When InBN2 [Pmma] is calculated with rev-vdW-DF2, the CBM effective mass is 0.20 m₀.

When Co₃Ge₂PtSi₂ [Amm2, orthorhombic] is calculated with GGA-PBE, the density of states within about 0.2 eV of the Fermi energy is 0.616 states/eV per atom, the spin polarization P close to the Fermi level is -46.03 % and the max. atomic spin moment ms is 0.505 μ_B.

We ran GGA-PBEsol on INaSiSr₂ [P4mm, tetragonal] (-1% strain applied along the [001] axis) (remark: without LO-TO splitting) and found that its highest phonon wavenumber at q = 0 (without LO–TO splitting) is 292 cm-1.

When CdSe₃Zn₂ [P3m1, trigonal] is calculated with PET-OMAD-S (machine-learned potential), the volume per atom is 24.2 Å³/atom.

When ScInGa2O6 [P-3m1] (-1% biaxial strain in the (10-10) plane) is calculated with mBJ, the calculated Eg^dir is 4.464 eV.

We ran r²SCAN on LaYAlGaO6 [R3] and found that its CBM effective mass is 0.64 m₀.

When W3MoTe8 [Pm] (-3% uniaxial strain along [100]) is calculated with PBE+D3(BJ), the longest Te bond length in the first coordination shell is 2.801 Å and the mean lateral strain ε_lat is 1.214 %.

When GaIn₄P₃Sb₂ [R3m, rhombohedral] ((112̄0)-plane biaxial strain: -4.5%) is calculated with GGA-PBEsol, the relative change in the (112̄0) interplanar spacing is 4.102 %.

In experiments on GeSb4Te7 (P-3m1), the density is 6.503 g/cm³ (trigonal, calculated from lattice parameters) and a = 4.23, c = 23.82 Å (trigonal layered 147 phase, single crystal, 300 K, powder XRD). We ran rev-vdW-DF2 on hexagonal GST-147 [P3̄m1, trigonal] and found that its volumetric mass density is 6.341 g cm⁻³, its mean NN distance is 3.032 Å, its a-axis lattice constant is 4.307 Å, its lattice parameter c is 23.68 Å and its ⟨dNN⟩ (Sb site, 6-fold coordination) is 3.108 Å.

We ran PET-OMat-S (machine-learned potential) on AlAs₂Ga₄Sb₃ [R3m, rhombohedral] and found that its ΔHf is -0.19 eV atom⁻¹.

When Pt4GeSi [C2/m] is calculated with GGA-PBEsol, the a-axis lattice constant is 7.276 Å, the b is 3.938 Å, the lattice parameter c is 7.276 Å, the volumetric mass density is 15.38 g cm⁻³, the mean NN distance is 2.456 Å and the cell angle beta (conventional cell) is 114.1 °.

We ran SevenNet-l3i5 (machine-learned potential) on CsCl-type nickel monoaluminide (remark: without LO-TO splitting) and found that its highest phonon wavenumber at q = 0 (without LO–TO splitting) is 275 cm-1.